Calculated properties

According to DFT-PBEsol, the (11-20) surface of Al2AsBi (P3m1) (8.5 Å film) has an ionization potential of 4.78 eV.
At the DFT-PBE level, a neutral Se vacancy in a sheet of Al2SeS (36-atom cell) (remark: doubtful) shows an ionization potential of 5.64 eV.
According to PBE+D3(BJ), the (11-20) Ge3Si2C surface (P3m1) (7.4 Å film) has an ionization potential of 4.60 eV.
According to PBE0@PBE, the (010) HfZrO4 surface (Pc) (15.9 Å film) has an ionization potential of 8.86 eV.
At the revTPSS level, the (11-20) Mg4CdS5 surface (R3m) (4.1 Å film) shows an ionization potential of 6.60 eV.
At the DFT-PBE level, the (11-20) ScInO3 surface (R3c) (10.8 Å film) shows an ionization potential of 6.57 eV.
According to HSE06@PBE, the (010) BaNCSCl surface (P21/m) (11.4 Å film) has an ionization potential of 6.28 eV.
At the DFT (LDA) level, the (110) zinc-blende GaN surface (F-43m) (11.1 Å film) shows an ionization potential of 6.13 eV. Experiment gives GaN (P63mc) an ionisation energy of 7.5 eV (p-type; sum of electron affinity and band gap).
According to DFT-PBEsol, a (110) film of GaSb (about 13 Å thick) has an ionization potential of 4.53 eV.
According to hybrid DFT (HSE06), the (001) anatase HfO2 surface (5.3 Å film) has an ionization potential of 6.89 eV.
According to DFT-PBEsol, the (100) Cs5Sr2BiSb2 surface (I4mm) (12.0 Å film) has an ionization potential of 2.17 eV.
At the HSE06@PBE level, the (11-20) w-BN surface (P63mc) (5.1 Å film) shows an ionization potential of 7.47 eV.
At the PBE+D3 level, a (10-10) film of ZnTe (about 11 Å thick, with S for the outermost Te) shows an ionization potential of 5.51 eV.
At the hybrid DFT (HSE06) level, a neutral S-on-Ga antisite in a sheet of GaS (36-atom cell) (remark: doubtful) shows an ionization potential of 6.49 eV.
According to HSE06@PBE, the (0001) surface of CaMg2Sb2 (P-3m1) (14.9 Å film) has an ionization potential of 4.19 eV.
At the BLYP level, the (11-20) ScAlN2 surface (R-3m) (7.6 Å film) shows an ionization potential of 3.23 eV.
At the DFT (r2SCAN) level, the (11-20) surface of wurtzite AlP (P63mc) (11.7 Å film) shows an ionization potential of 6.04 eV.
At the PBEsol+D3(BJ) level, a sheet of BeCl2 (P-3m1) (2 layers) shows an ionization potential of 7.49 eV.
According to DFT-PBE, the (11-20) InGaAsSb surface (R3m) (4.3 Å film) has an ionization potential of 4.87 eV.
At the DFT-PBEsol level, the (001) beta-Ag2Se surface (7.7 Å film) shows an ionization potential of 5.19 eV.
According to DFT-PBE, the (100) surface of In2GaSb3 (I-4m2) (6.9 Å film) has an ionization potential of 4.55 eV.
At the optB88-vdW level, the (100) surface of GeSi2 (C2/m) (17.5 Å film, hydrogen-capped) shows an ionization potential of 4.78 eV.
According to DFT (LDA), the (110) surface of CsCl-type RbBr (Pm-3m) (11.5 Å film) has an ionization potential of 5.44 eV.
At the DFT (r2SCAN) level, a sheet of TiSeTe (remark: doubtful) shows an ionization potential of 5.64 eV.
At the HSE06@PBE level, the (100) surface of SiGeO4 (P21) (13.0 Å film) shows an ionization potential of 8.23 eV.
At the hybrid DFT (HSE06) level, a sheet of Ga2TeSe (remark: doubtful) shows an ionization potential of 5.59 eV.
According to PW91, the (100) Sr2Ca2SiGe surface (Pmn21) (7.4 Å film) has an ionization potential of 3.01 eV.
According to DFT-PBEsol, the (111) surface of Cu2O (Pn-3m) (4.9 Å film) has an ionization potential of 5.25 eV. When it is measured, the ionisation energy is 5.62 eV (cuprite, simple cubic, (111) face, 300 K, photoemission with 6 eV laser light).
At the hybrid DFT (HSE06) level, a sheet of GeP (C2/m) (2 layers) (remark: doubtful: the k-mesh, or the interpolation on it, may be too coarse) shows an ionization potential of 5.17 eV.
According to DFT-PBE, the (100) Al3As2Sb surface (Imm2) (6.2 Å film) has an ionization potential of 5.05 eV.
According to r²SCAN+D3(BJ)-ATM, a sheet of Mo3S4Se2 (Cm) (1 layer) (remark: doubtful) has an ionization potential of 6.18 eV.
At the PBE0@PBE level, the (11-20) rhombohedral perovskite CsGeBr3 surface (16.0 Å film) shows an ionization potential of 6.36 eV.